First-principles data

Calculations on Mg3CdHg2Se6 in C2/m with HSE06 hybrid DFT yield a calculated direct gap Eg,dir of 2.198 eV.
With r2SCAN+D3(BJ), we obtain for Y4Ge2Br3Cl in Cm a V/N of 28.3 A^3/atom.
With HSE06 hybrid DFT, we obtain for CsNbS3 in Amm2 (remark: doubtful: it includes the strain energy of another functional's geometry) a formation energy of -1.12 eV per atom.
Calculations on Y2Fe2CSi2 in C2/m (at 6 GPa) with DFT (PBEsol) yield a density of electronic states g(E) within roughly 0.2 eV on either side of the Fermi level of 0.456 states/eV per atom.
With vdW-DF-cx, we obtain for Ag2ScBO4 in I-4 (+3.6% shear strain between [100] and [001]) a calculated direct gap Eg,dir of 1.354 eV.
Calculations on Ga2B2As2PSb in P2 with TPSSh yield a calculated direct gap Eg,dir of 0.448 eV.
Calculations on SrAuSi in P-6m2 with r2SCAN meta-GGA yield a lattice constant a of 4.283 Å, a c of 4.634 Å, a mass per unit volume of 7.053 g/cm3 and a mean nearest-neighbor separation of 2.778 Å.
Calculations on ZrCoNiSi2 in I-4m2 with SCAN yield a density of electronic states g(E) within roughly 0.2 eV on either side of the Fermi level of 0.369 states/eV per atom, a spin polarization around the Fermi energy of 10.54 % and a maximum site-projected spin moment of 1.054 Bohr magnetons.
Calculations on PtCd2 in Cmcm with HSE06 hybrid DFT (remark: doubtful: it includes the strain energy of another functional's geometry) yield a formation energy of -0.33 eV per atom.
Calculations on HfZrS3Se in Pm (+2% uniaxial strain along [001]) with HSE06+D3 yield a lattice constant a of 6.089 Å, a b lattice parameter of 3.658 Å, a c of 6.473 Å, a mass per unit volume of 5.124 g/cm3, a mean nearest-neighbor separation of 2.562 Å and a distance from sulfur to the closest atom in its first coordination shell of 2.528 Å.
Calculations on strontium hexafluorotitanate in R-3m (-1.5% biaxial strain in the (0001) plane) with DFT (PBEsol) (remark: without LO-TO splitting) yield a highest phonon wavenumber at q = 0 (without LO–TO splitting) of 628 cm-1.
Calculations on Mn2Al2Ge in P-3m1 with HSE06 hybrid DFT yield a calculated band gap of 0.00 eV.
Calculations on SnGeSi in P3m1 (+2% biaxial strain in the (0001) plane) with r2SCAN meta-GGA yield an εzz (z normal to the (0001) plane) of -0.800 %.
In experiments on BS (rhombohedral layered r-BS, R-3m), the highest zone-centre phonon is 1041 cm⁻¹ (powder, Raman scattering). Calculations on BS in P-3m1 with r2SCAN+D3(BJ) (remark: without LO-TO splitting) yield a highest phonon wavenumber at q = 0 (without LO–TO splitting) of 1049 cm-1.
Calculations on AgAuAl2S4 in I-4 with DFT (PBEsol) yield an electron effective mass m* of 0.18 m₀.
Experimentally, unstrained ZrS2 (phase not stated) has a band gap of 1.68 eV (single crystal, 298 K, indirect, E perpendicular to c, optical transmission). Calculations on ZrS2 in R-3m (-1.5% biaxial strain in the (0001) plane) with evGW0@r2SCAN yield a calculated band gap of 1.76 eV.
Calculations on hafnium silicate in I41/amd (-3% biaxial strain in the (001) plane) with HSE06 hybrid DFT yield a calculated direct gap Eg,dir of 7.821 eV.
Calculations on Sc4SbS4 in I4/m with DFT-LDA yield a density of electronic states g(E) within roughly 0.2 eV on either side of the Fermi level of 0.304 states/eV per atom.
Calculations on ThCr2Si2-type GdIr2Si2 (-2% biaxial strain in the (001) plane) with DFT (PBEsol) yield a density of electronic states g(E) within roughly 0.4 eV on either side of the Fermi level of 0.363 states/eV per atom, a max. Γ phonon freq. (computed cell) of 482.3 cm-1, a maximum site-projected spin moment of 7.029 Bohr magnetons, an energy relative to the unstrained structure of 17.11 meV per atom and a direction-averaged in-plane stress σip (positive for tension) of -8.557 GPa.
With DFT (PBEsol), we obtain for Li2CdI4 in Cmmm a minimum optical phonon frequency ω_min at the Γ point (imaginary modes negative) of 44.82 cm-1, a direction-averaged optical dielectric constant of 4.827 and a static refractive index n(0) averaged over directions of 2.197.
Calculations on As4O2Se3S in P1 with PBEsol+D3(BJ) (remark: doubtful: the cell and its end members may not have kept one structure) yield a mixing enthalpy with respect to P1 As2OS2 and P1 As2OSe2 of 0.009 meV per atom.
Calculations on SnCdS2 in P3m1 (on the lattice of SnHgS2) with DFT (PBEsol) (remark: without LO-TO splitting) yield a highest phonon wavenumber at q = 0 (without LO–TO splitting) of 328 cm-1.
Measurements on unstrained Nb2O5 (C2/m) find a volume of 14.64 Å³/atom (diffraction). Calculations on niobium pentoxide in C2/m (-0.8% uniaxial strain along [100]) with r2SCAN+rVV10 (remark: doubtful: it relaxed to a cell whose proportions differ from the given one's by over 8%) yield a V/N of 16.3 A^3/atom.
With HSE12, we obtain for Zr3BN in R32 a calculated band gap of 0.00 eV.
With HSE06 hybrid DFT, we obtain for LuAuOSe in Cmme a V/N of 18.3 A^3/atom.
As measured, unstrained RbYS2 (R-3m) has a volume of 26.95 Å³/atom (302 K, diffraction). With r2SCAN-L, we obtain for RbYS2 in P63/mmc (+2.25% biaxial strain in the (10-10) plane) a V/N of 27.8 A^3/atom.
Calculations on wulfenite (PbMoO4) in I41/a with B3LYP yield a calculated direct gap Eg,dir of 4.546 eV.
With DFT (PBEsol), we obtain for Ra2LaSbO6 in R-3 (-1.5% uniaxial strain along [11-20]) a lattice constant a of 6.148 Å, a c of 15.11 Å, a mass per unit volume of 8.225 g/cm3, a mean nearest-neighbor separation of 2.221 Å, a distance from radium to the closest atom in its first coordination shell of 2.921 Å and a longest Ra bond length in the first coordination shell of 3.236 Å.
With HSE06 hybrid DFT, we obtain for SbRuO3 in R3c (on the lattice of SbCrO3) a density of electronic states g(E) within roughly 0.4 eV on either side of the Fermi level of 0.316 states/eV per atom and a max. Γ phonon freq. (computed cell) of 549.3 cm-1.
Calculations on Sc2HfN in Immm with HSE03 yield a calculated band gap of 0.00 eV.
Calculations on AgGaTe2O8 in C2/m with r2SCAN meta-GGA (remark: without LO-TO splitting) yield a highest phonon wavenumber at q = 0 (without LO–TO splitting) of 853 cm-1.
With r2SCAN+D3(BJ), we obtain for KRbAl2Te4 in P2/m a direction-averaged hole mass mh (harmonic mean) of 1.011 m₀.